Crystal; Symmetry; Case; Method; Volume [Å³/atom]; experimental value
Ti2WCu6; P6/mmm; -; EAM (force field); 13.8; -
CdZn2S3; Cmc21; -; r2SCAN meta-GGA; 21.4; -
YScCu2Ga2; P-3m1; pressurized to 3 GPa; vdW-DF3-opt1; 16.8; -
Sr2BaAl; P4mm; -; SevenNet-0 (machine-learned potential); 45.1; -
InAl2NAs2; P3m1; -; r2SCAN meta-GGA; 20.0; -
ScGaAlN3; I4mm; -; PET-OMat-S (machine-learned potential); 10.0; -
NaH2N; P-421m; -; r²SCAN+D3(BJ); 9.3; NaH2N (Fddd): volume 11.79 Å³/atom (diffraction)
ReSTe; F-43m; -; r2SCAN meta-GGA; 21.7; volume 21.11 Å³/atom (296 K, diffraction)
ScMnNiRh; Pmmm; -; SevenNet-0 (machine-learned potential); 15.0; -
In4SeS3; Cm; -; r²SCAN+rVV10+SOC; 27.3; -
Ti5Al; Cmmm; -; r²SCAN+D3(BJ)-ATM; 16.6; -
NaCuHgSiS4; I-4; -; PET-MAD-S 1.6 (machine-learned potential); 21.5; -